First-principles data

compound  space group  system  method  remark  result  measured
clinopyroxene MgGeO3  -  -  SevenNet-l3i5+D3(BJ) (machine-learned potential)  -  V/N 11.0 Å³ per atom  volume 10.88 Å³/atom (293 K, diffraction)
LaY3N4  Cmmm, #65  -  WC  doubtful: the gap is so narrow that the bands may be crossed or inverted  calculated minimum direct band gap 0.070 eV  -
ordered GaSe0.5S0.5  -  freestanding sheet  PBE  -  mean nearest-neighbour distance 2.429 Å; thickness between the outermost atoms 4.729 Å; length of lattice vector a 3.721 Å; mean Ga-site bond distance (CN = 4) 2.439 Å  -
CuAlS2  Amm2, #38  -  WC  -  mean density of states in a window of roughly ±0.2 eV centred on EF 0.166 states/eV per atom; mean Fermi speed 8.542 10⁵ m/s  -